MgZrZn [P4/nmm] by BEEF-vdW (remark: doubtful) => polycrystalline shear modulus in the Voigt-Reuss-Hill approximation 37.37 GPa, isotropic Poisson ratio (VRH) 0.261, longitudinal sound velocity v_l (polycrystalline) 4.804 km s⁻¹, polycrystalline transverse sound velocity 2.731 km s⁻¹, Debye temperature (elastic) 333.1 K
wurtzite MgSe, -2.25% strain along [11-20], no Poisson relaxation by GGA-PBEsol => effective mass of electrons 0.19 m_0
Sc2N3 [P-3m1], fixed U2N3 cell by OFR2 => DOS within ~0.2 eV of E_F 1.019 states/eV per atom
V5Se4 [I4/m], ε_biax = +2.25% in the (001) plane by r²SCAN => calculated E_g 0.0 eV
CaOsPtSi2 [I-4m2] by SevenNet-l3i5 (machine-learned potential) (remark: without LO-TO splitting) => highest-frequency Γ mode without LO–TO splitting 398 cm⁻¹
TiAgCuAl [F-43m] by PET-OMat-S (machine-learned potential) => mean atomic volume 15 Å³ per atom
Ti8CdCu3 [C2/m], +2.4% uniaxial strain along [001] by r²SCAN => DOS within ~0.4 eV of E_F 0.821 states/eV per atom, strain energy E_s 2.262 meV per atom, uniaxial stress (tension positive) 1.819 GPa
In2AlAsSb2 [F222], ε_[001] = +2%, uniaxial by MACE-MPA-0 (machine-learned potential) => strain energy E_s 1.942 meV per atom, uniaxial stress (tension positive) 1.216 GPa
AgAlSe2 [Cm] by PET-OMat-S (machine-learned potential) => mean atomic volume 26 Å³ per atom; vs experiment: AgAlSe2 (I-42d): volume 23.83 Å³/atom (diffraction)
Pb4Sn4Se2Te3S3 [Pm] by r²SCAN => mean atomic volume 31 Å³ per atom
Ga4SbN3 [P63mc] by HSE06 => calculated E_g 0.2 eV
W3CrO12 [Cm], 5 GPa by r²SCAN => distance from oxygen to the furthest atom in its first coordination sphere 2.082 Å, relative volume variation -3.073 %
HgAl8 [I4/mmm] by PET-MAD-S 1.6 (machine-learned potential) => polycrystalline shear modulus in the Voigt-Reuss-Hill approximation 24.59 GPa, VRH-averaged elastic modulus E 66.98 GPa, elastic constant C11 109.3 GPa, elastic constant C12 65.86 GPa, elastic constant C13 64.88 GPa, elastic constant C33 117.3 GPa
Ni2AuAgSn4 [P2/m] by PET-OMat-S (machine-learned potential) => ΔH_f -0.2 eV atom⁻¹
Hf3ZrCu4 [P4/mmm] by WC (remark: doubtful) => maximum local spin moment 0.195 μB
SbGa3P2As2 [Cm] by r²SCAN => calculated E_g 0.0 eV
Li2TiN2 [P-3m1] by HSE06 => calculated lowest direct bandgap 2.610 eV
BaNbS3 [Pm-3m] by AM05 => mean atomic volume 23 Å³ per atom
NiAs-type ScTe, ε_[11-20] = -0.8%, uniaxial by LDA (remark: doubtful) => average v_F 2.818 10⁵ m/s
Ba2Ni2Pd2Sb3 [I-4m2] by PET-OMat-S (machine-learned potential) => ΔH_f -0.5 eV atom⁻¹
InAsS3Se [P1] by GGA-PBEsol => static dielectric constant 12
CoIn3 [P42/mnm], -1.6% biaxial strain in the (100) plane by r²SCAN => mean atomic volume 20 Å³ per atom; vs experiment: unstrained CoIn3 (P42/mnm): volume 20.70 Å³/atom (diffraction)
K5PdAgO2 [P4/mmm] by HSE06 => cell parameter a 5.351 Å, lattice parameter c 9.292 Å, density ρ 2.757 g cm⁻³, mean nearest-neighbour distance 2.586 Å, shortest O–neighbor distance in the first coordination shell 2.063 Å, distance from oxygen to the furthest atom in its first coordination sphere 2.063 Å
PdCuZn4 [C2/m] by r2SCAN+SOC => mean atomic volume 13 Å³ per atom
MgPt8 [I4/mmm] by vdW-DF-cx (remark: doubtful: it includes the strain energy of another functional's geometry) => ΔH_f -0.3 eV atom⁻¹
HfPdAgAl [P-43m] by GGA-PBEsol => DOS within ~0.4 eV of E_F 0.415 states/eV per atom, energy per atom referenced to the F-43m atomic arrangement -3.411 meV per atom
LaScPtCoZn4 [Amm2] by HSE06 => DOS within ~0.2 eV of E_F 0.394 states/eV per atom
LaAuO2 [Pnnm], (010) in-plane biaxial strain of +1.5%, no out-of-plane cell relaxation by r²SCAN => strain energy E_s 4.317 meV per atom, average in-plane stress (tensile positive) 2.899 GPa
USeAs [P4/nmm] by GGA-PBEsol => mean atomic volume 21 Å³ per atom; vs experiment: volume 22.11 Å³/atom (diffraction)
SnV2S5Te [P3m1], ε_biax = +0.5% in the (0001) plane by r2SCAN+D3(BJ) => perpendicular strain ε_⊥ along the (0001) normal -0.337 %
KNiCl3 [Pm-3m] by SevenNet-l3i5 (machine-learned potential) (remark: not the ground state; without LO-TO splitting) => highest-frequency Γ mode without LO–TO splitting 185 cm⁻¹
MgIr2O6 [P-421m] by N12 => mean atomic volume 11 Å³ per atom